Calculated properties

WC-type niobium nitride by r²SCAN -> volume 11 Å³/atom; vs lab value: volume = 10.44 Å³/atom (diffraction)
AlB2-type NbB2 [P6/mmm] by GGA-PBE -> energy of formation -0.7 eV/atom; vs lab value: formation enthalpy = -247 kJ/mol (298 K, oxygen bomb calorimetry)
ordered SnS0.5Se0.5 [Pmn21] by rev-vdW-DF2 -> calculated band gap 0.6 eV
La1 Li3 [Fm-3m] by PET-OMat-S (machine-learned potential) -> volume 26 Å³/atom
Bi3 Ga1 Sc2 [P-6m2], biaxial ε_∥ = -2.25%, (11-20) plane by GGA-PBE -> lattice constant a 4.627 Å, lattice constant c 9.001 Å, density 7.607 g/cm³, mean distance to the nearest neighbour 2.963 Å, shortest distance from Bi to its first shell of neighbours 3.003 Å, longest distance from Bi to its first shell of neighbours 3.169 Å
ordered Ga0.5Al0.5N [P3m1], biaxial ε_∥ = +2.4%, (0001) plane by HSE06@PBE -> calculated band gap 3.6 eV
ordered W0.75Mo0.25O3 [R-3], under biaxial strain of +2% in the (11-20) plane, other dimensions fixed by GGA-PBE (remark: doubtful) -> mean electron mass 0.23 m_e
Ca2 Ge1 O6 V1 [P4/mmm] by GGA-PBEsol -> energy of formation -2.6 eV/atom
Hf2 Se1 Te7 W2 [P3m1] by rev-vdW-DF2 -> energy of formation -0.4 eV/atom
Hf1 Li8 O6 [R-3] by TASK (remark: doubtful) -> mean electron mass 1.84 m_e
hexagonal lanthanum oxide [P-3m1] by GGA-PBE (remark: doubtful) -> hole mass (harmonic mean over directions) 2.086 m_e
ordered NbAs0.25P0.75 [C2], biaxial ε_∥ = +2.4%, (001) plane by GGA-PBEsol -> density of states within about 0.2 eV of the Fermi level 0.143 states/eV per atom, energy relative to the unstrained cell 23.32 meV/atom, mean in-plane stress, positive in tension 9.524 GPa